First-principles data

ordered Sc0.6In0.4N [I4/mmm, No. 139] | GGA-PBE | bulk modulus 181 GPa
W2Nb2C3 [I4/mmm, No. 139] | PET-OMat-S (machine-learned potential) | bulk modulus 286 GPa
MoTiB2 [I41md, No. 109] | SevenNet-0 (machine-learned potential) | bulk modulus 256 GPa
rock-salt PbTe [Fm-3m] | GGA-PBEsol | bulk modulus 45 GPa [measured: bulk modulus 41 GPa (cubic, polycrystal, 293 K)]
CdHgZn2Te4 [Cm, No. 8] | PET-MAD-S 1.6 (machine-learned potential) | bulk modulus 42 GPa
IrNi [P4/mmm, No. 123] | GGA-PBEsol | bulk modulus 309 GPa
ScCu2AlO4 [P2/m, No. 10] | MACE-MPA-0 (machine-learned potential) | bulk modulus 148 GPa
cubic perovskite SrFeO3 | GGA-PBEsol | bulk modulus 171 GPa [measured: bulk modulus 146 GPa]